monoclinic CsBi2F7 (space group C2/m) was studied in DFT (r2SCAN), where its density equals 5.83 g/cc, its signed distance to the hull of all other phases (positive above) equals 18 meV/atom and its cohesive energy of the solid equals 3.84 eV per atom.
Within hybrid DFT (HSE06), trigonal LaGa2(BO3)3 (space group P321) is found to have a theoretical smallest direct gap of 6.42 eV.
Within DFT (r2SCAN), tetragonal Th2Zn (space group I4/mcm) is found to have a mean atomic volume of 26.9 Å^3/atom. In the lab, it shows a volume of 27.15 Å³/atom (diffraction).
orthorhombic YInO3 (yttrium indium oxide) (space group Pnma) was studied in DD-r2SCANH with spin-orbit coupling, where its smallest vertical gap relative to the band gap E_g, both from DD-r2SCANH equals 0.00 eV.